First-principles data

Sr2Ir3Ag (space group R-3m) / HSE06 hybrid DFT / theoretical bandgap energy: 0.0 eV
KGaO2 (space group I-42d) / HSE06 hybrid DFT / theoretical E_g^dir: 4.816 eV
ZrTiNi2Ge4 (space group P4mm), at 10 GPa / HISS / theoretical bandgap energy: 0.0 eV
Mg3ZnO4 (space group Pmmm), -1% uniaxial strain along [010] / rigid-ion Morse (force field) / average volume per atom: 9 Å3/atom
Y6C3Se2S (space group C2/m), at 1.5 GPa / r2SCAN meta-GGA (remark: without LO-TO splitting) / highest Γ-point phonon frequency: 468 cm^-1
HfNbSn (space group I4/mmm) / DFT (PBEsol) / elastic constant C33: 253.2 GPa / elastic constant C44: 34.92 GPa / Voigt-Reuss-Hill Poisson ratio ν_VRH: 0.372
CsLuInF7 (space group Amm2) / SevenNet-0 (machine-learned potential) / B_0: 72 GPa
VCo3Al2 (space group P4/mmm) / DFT (PBEsol) / magnetic moment: 0.4 μ_B/atom
NbRu5 (space group P-62m) / r2SCAN meta-GGA / lowest optical phonon frequency at Γ (imaginary shown as negative): 159.9 cm^-1
Ti3SSe5 (space group P3m1) / rVV10 / B_0: 39 GPa
cubic Hf3N4 (space group I-43d), +3% uniaxial strain along [110] / HSE06 hybrid DFT / theoretical E_g^dir: 1.949 eV [measured: unstrained Hf3N4 (I-43d): band gap 1.8 eV (at an unstated temperature, by x-ray absorption and emission)]
SrPb3S4 (space group R-3m), +1% uniaxial strain along [1-100] / DFT (PBEsol) (remark: doubtful) / mean high-frequency relative permittivity: 10.87 / isotropically averaged refractive index n(λ → ∞): 3.297
MnSeTe (space group P3m1) / optB88-vdW / D(E) averaged from about 0.2 eV below to about 0.2 eV above E_F: 0.502 states/eV per atom / average band velocity magnitude at E_F: 3.602 10⁵ m/s / spin polarisation near the Fermi level: 20.38 % / largest local magnetic moment (spin contribution): 3.151 Bohr magnetons
NbPt (space group Pmma), +1.6% uniaxial strain along [001] / r2SCAN meta-GGA / lowest optical phonon frequency at Γ (imaginary shown as negative): 85.99 cm^-1
MnP-type NiGe, +1.5% uniaxial strain along [010] / r²SCAN+rVV10 / D(E) averaged from about 0.2 eV below to about 0.2 eV above E_F: 0.295 states/eV per atom / uniaxial stress σ (positive in tension): 1.635 GPa
CaYSeS (space group R3m) / HSE06 hybrid DFT (remark: without LO-TO splitting) / highest Γ-point phonon frequency: 277 cm^-1